When Fe9O10 (space group P-1, triclinic) is calculated with r²SCAN+U, the bulk modulus K is 165 GPa.

When CaGd2ThAs4 (space group R-3m, rhombohedral) is calculated with r²SCAN+rVV10, the total magnetic moment per atom is 0.00 μ_B/atom.

We ran r²SCAN+rVV10 on the ordered W0.5Mo0.5Se2(10-15) surface (space group P-6m2, hexagonal) (remark: may be polar) and found that its specific surface energy is 1.10 J/m^2.

When Ba2SrO3 (space group Immm, orthorhombic) is calculated with r²SCAN with the gap of HSE06, with independent particles, the imaginary refractive index k of the film at 532 nm is 0.00 and the optical constant n of the film at a wavelength of 532 nm is 1.95.

When ordered Mg0.75Hg0.25Se (space group P-43m, cubic) is calculated with HSE06 hybrid DFT, the theoretical E_gap is 2.30 eV.

We ran HSEsol on CdSiP2 (space group Pca2_1, orthorhombic) and found that its mean atomic volume is 20.8 Å3/atom.

We ran r2SCAN meta-GGA on Mo3O8 (space group Cmmm, orthorhombic) and found that its total magnetic moment per atom is 0.00 μ_B/atom.

When FeNbO4 (space group Pbcn, orthorhombic) is calculated with r²SCAN+U, with HSE06's ε∞, the highest Γ-point phonon frequency including LO–TO splitting is 855 cm⁻¹.

We ran AMSET without the carriers' screening of phonons (r²SCAN's bands fitted to HSE06's, with spin-orbit coupling) on Sn3Te2Se (space group Pnma, orthorhombic) and found that its AMSET-predicted Seebeck coefficient α at 900 K for 10¹⁹ cm⁻³ electron doping is -353 μV/K, its electron POP scattering rate at 900 K (undoped crystal) is 109.9 per ps and its fraction of electron scattering due to polar phonons in the pure crystal at 900 K is 84 %.

We ran optB86b-vdW on Ta2BS2 (space group P63/mmc) and found that its formation energy is -0.74 eV per atom.

When PtGaSi (space group Cmce, orthorhombic) is calculated with r2SCAN meta-GGA, the bulk modulus K is 152 GPa.

We ran DFT (PBEsol) on ordered Ti2NbGa0.5Al0.5H (space group Amm2, orthorhombic) and found that its density ρ is 5.93 g/cc, its decomposition energy (negative if stable) is 45 meV per atom and its DOS at E_F is 0.63 per eV per atom.

When ordered CsMg0.5Cd0.5AuTe2 (space group C222, orthorhombic) is calculated with r²SCANh, the ε_∞ is 5.16, the frequency of the softest optical mode at the Brillouin-zone center is 21 cm⁻¹ and the highest Γ-point phonon frequency including LO–TO splitting is 261 cm⁻¹.

We ran r²SCAN+rVV10 on In4As2Se9 (space group P31m, trigonal) and found that its shear modulus μ is 19 GPa and its tensile modulus is 48 GPa.

When the α-ZrSi(211) surface (space group Pnma, orthorhombic) is calculated with r2SCAN meta-GGA, the electron work function is 3.70 eV.

We ran r2SCAN meta-GGA on Mg3GaN (space group Pm-3m, cubic) and found that its lowest principal value of ρ_e-ph at 300 K from r2SCAN with any correction for spin-orbit interaction is 13.39 μΩ·cm.

We ran r²SCANh on RbHf6(CN2)2F21 (space group C2/m, monoclinic) and found that its ε_∞ is 2.41, its frequency of the softest optical mode at the Brillouin-zone center is 18 cm⁻¹ and its highest Γ-point phonon frequency including LO–TO splitting is 2314 cm⁻¹.

We ran r²SCAN+rVV10 on PN2H (space group P2_12_12_1, orthorhombic) and found that its density ρ is 2.63 g/cc, its decomposition energy (negative if stable) is -61 meV per atom and its cohesive energy per atom is 4.39 eV per atom.

We ran r²SCAN+rVV10 on NaCaTmS3 (space group C2/m) and found that its bulk modulus K is 60 GPa.

We ran HSE06 hybrid DFT on CaZn3Sb8O16 (space group P2, monoclinic) and found that its theoretical E_gap is 3.47 eV.

When RbH (space group P63/mmc) is calculated with HSE06 hybrid DFT, the theoretical E_gap is 3.77 eV. Experimentally, RbH (Fm-3m) has an optical gap of 4.91 eV (at an unstated temperature, by optical transmission).

When YTe2S (space group Cmcm, orthorhombic) is calculated with r²SCAN+rVV10, the bulk modulus K is 51 GPa.

We ran r2SCAN meta-GGA on A-type Sc2O3 and found that its ε_∞ is 4.72, its frequency of the softest optical mode at the Brillouin-zone center is 189 cm⁻¹ and its highest Γ-point phonon frequency including LO–TO splitting is 755 cm⁻¹. In the lab, Sc2O3 (Ia-3) shows an electronic permittivity of 3.96 (square of refractive index).

When La3Th4N7 (space group R3, rhombohedral) is calculated with r²SCAN, from the optical spectrum, the ħω_p (Drude) is 4.63 eV.